First-principles data

PBE run on TaV2C3 in P-6m2 finished: mean density of states in a window of roughly ±0.4 eV centred on E_F = 0.566 states/eV per atom
PBEsol run on Mo₃Zr₃C₄Si₂ in P-3m1 finished: mean density of states in a window of roughly ±0.4 eV centred on E_F = 0.489 states/eV per atom
PBEsol run on CoGe₂ (cobalt germanide) in Cmce, (001)-plane biaxial strain: +1% finished: mean density of states in a window of roughly ±0.4 eV centred on E_F = 0.420 states/eV per atom, total energy per atom referenced to zero strain = 2.445 meV atom⁻¹, mean in-plane stress σ_∥ (positive = tensile) = 2.795 GPa
LDA run on Mn₃PtN (manganese platinum nitride) in R-3m, under an applied pressure of 16 GPa finished: mean density of states in a window of roughly ±0.4 eV centred on E_F = 1.212 states/eV per atom, maximum spin magnetic moment on a single atom = 0.001 Bohr magnetons
PBE+D3 run on AuHg₃O₂ (gold mercury oxide) in Pmma, lattice parameters set to TlHg₃O₂ values finished: mean density of states in a window of roughly ±0.4 eV centred on E_F = 0.427 states/eV per atom
vdW-DF run on RuIrO₄ (ruthenium iridium oxide) in P2₁/c, (001)-plane biaxial strain: -3% finished: mean density of states in a window of roughly ±0.4 eV centred on E_F = 0.560 states/eV per atom
MS2 run on NiCo₂O₄ (nickel cobalt oxide) in Fd-3m finished: mean density of states in a window of roughly ±0.4 eV centred on E_F = 0.429 states/eV per atom, spin polarisation near the Fermi level = -99.98 %, maximum spin magnetic moment on a single atom = 1.621 Bohr magnetons
rev-vdW-DF2 run on HfIr3Rh3As4 in Amm2, +2% biaxial strain in the (100) plane finished: mean density of states in a window of roughly ±0.4 eV centred on E_F = 0.508 states/eV per atom, total energy per atom referenced to zero strain = 5.705 meV atom⁻¹, mean in-plane stress σ_∥ (positive = tensile) = 2.484 GPa
LDA run on MnTe₂ (manganese telluride) in Pa-3, lattice parameters set to RuTe₂ values finished: mean density of states in a window of roughly ±0.4 eV centred on E_F = 1.021 states/eV per atom, spin polarisation near the Fermi level = -38.19 %, maximum spin magnetic moment on a single atom = 2.653 Bohr magnetons [lab value: unstrained MnTe2 (Pa-3): ordered moment = 4.28 μB (for Mn, at 4 K)]
TPSS run on ZrWMo2S8 in Pmm2 (remark: doubtful: the average over energy may be far from the value at the Fermi level itself, and can even change the other way) finished: mean density of states in a window of roughly ±0.4 eV centred on E_F = 0.294 states/eV per atom
PBEsol run on AuInCr₄S₈ (gold indium chromium sulfide) in F-43m finished: mean density of states in a window of roughly ±0.4 eV centred on E_F = 0.118 states/eV per atom, spin polarisation near the Fermi level = 31.70 %, maximum spin magnetic moment on a single atom = 2.609 Bohr magnetons
PBEsol run on NbW4MoC6 in P-6m2 finished: mean density of states in a window of roughly ±0.4 eV centred on E_F = 0.268 states/eV per atom
rev-vdW-DF2 run on Sn₃C₂Ge in P6₃mc finished: mean density of states in a window of roughly ±0.4 eV centred on E_F = 0.209 states/eV per atom
PBEsol run on Hf₄VN₃ (hafnium vanadium nitride) in P6₃/mmc, lattice parameters set to Hf₄AlN₃ values finished: mean density of states in a window of roughly ±0.4 eV centred on E_F = 0.544 states/eV per atom, spin polarisation near the Fermi level = 21.58 %, maximum spin magnetic moment on a single atom = 1.263 Bohr magnetons
PBE run on TaNb₂GeO₈ in Pmm2 finished: mean density of states in a window of roughly ±0.4 eV centred on E_F = 0.354 states/eV per atom
PBE run on Li-Pr-Tl compound LiPrTl₂ in R-3m, (10-10)-plane biaxial strain: -2.4% finished: mean density of states in a window of roughly ±0.4 eV centred on E_F = 1.621 states/eV per atom, maximum spin magnetic moment on a single atom = 2.138 Bohr magnetons, total energy per atom referenced to zero strain = 26.82 meV atom⁻¹, mean in-plane stress σ_∥ (positive = tensile) = -1.290 GPa
PBE run on Nb₃Ta₃As₂P₄ in Cm finished: mean density of states in a window of roughly ±0.4 eV centred on E_F = 0.242 states/eV per atom
PBEsol run on Mn-Fe-Ni compound MnFeNi₆ in P4/mmm, under an applied pressure of 2.5 GPa finished: mean density of states in a window of roughly ±0.4 eV centred on E_F = 0.901 states/eV per atom, spin polarisation near the Fermi level = -18.44 %, maximum spin magnetic moment on a single atom = 3.148 Bohr magnetons
WC run on MoW₃Ge₃Si₅ in P4mm, (001)-plane biaxial strain: +2.4% finished: mean density of states in a window of roughly ±0.4 eV centred on E_F = 0.158 states/eV per atom
LDA run on ReMoS₂Se₂ in Cm, -1.6% strain applied along the [010] axis finished: mean density of states in a window of roughly ±0.4 eV centred on E_F = 0.376 states/eV per atom
vdW-DF-cx run on TaWTi₂N₄ (tantalum tungsten titanium nitride) in P3m1, +2.4% strain along the [0001] axis, no transverse cell relaxation finished: mean density of states in a window of roughly ±0.4 eV centred on E_F = 0.407 states/eV per atom
PBE run on WMoN₂ (tungsten molybdenum nitride) in P-3m1 finished: mean density of states in a window of roughly ±0.4 eV centred on E_F = 0.461 states/eV per atom
PW91 run on Ir-Co compound Ir₃Co in Cmmm, (001) plane strained biaxially by +2.25%, remaining dimensions unchanged finished: mean density of states in a window of roughly ±0.4 eV centred on E_F = 1.235 states/eV per atom, maximum spin magnetic moment on a single atom = 1.551 Bohr magnetons
PBE+D3(BJ) run on Nb₂WMoS₈ (niobium tungsten molybdenum sulfide) in Pmm2, (010) plane strained biaxially by +2%, remaining dimensions unchanged finished: mean density of states in a window of roughly ±0.4 eV centred on E_F = 0.427 states/eV per atom, total energy per atom referenced to zero strain = 11.29 meV atom⁻¹, mean in-plane stress σ_∥ (positive = tensile) = 4.825 GPa
PBE run on CrMoN₂ (chromium molybdenum nitride) in Cm, (100)-plane biaxial strain: +2.4% (remark: doubtful: the cells may differ in a second way, such as a distortion that only some of them made, so their differences needn't come from the stated change) finished: mean density of states in a window of roughly ±0.4 eV centred on E_F = 0.558 states/eV per atom
PBEsol run on CoNiAl2 in P3m1 finished: mean density of states in a window of roughly ±0.4 eV centred on E_F = 0.751 states/eV per atom, spin polarisation near the Fermi level = -25.51 %, maximum spin magnetic moment on a single atom = 1.765 Bohr magnetons
r2SCAN run on HfZr5N6 in P2/m, +1.2% biaxial strain in the (001) plane finished: mean density of states in a window of roughly ±0.4 eV centred on E_F = 0.311 states/eV per atom
LDA run on HfNbSi2O8 in P-4m2 (remark: doubtful) finished: mean density of states in a window of roughly ±0.4 eV centred on E_F = 0.228 states/eV per atom
PBEsol run on Ta₅NbC₆ (tantalum niobium carbide) in Pmmm, (001)-plane biaxial strain: -0.75% (remark: doubtful) finished: mean density of states in a window of roughly ±0.4 eV centred on E_F = 0.307 states/eV per atom
LDA run on CuAl5 in Pmmn, at 1.5 GPa finished: mean density of states in a window of roughly ±0.4 eV centred on E_F = 0.387 states/eV per atom
r2SCAN run on TiVCo₂Si₂ (titanium vanadium cobalt silicide) in P2₁/m finished: mean density of states in a window of roughly ±0.4 eV centred on E_F = 0.703 states/eV per atom
LDA run on CoNiSi₄ (cobalt nickel silicide) in R-3m, +2% strain applied along the [11-20] axis finished: mean density of states in a window of roughly ±0.4 eV centred on E_F = 0.219 states/eV per atom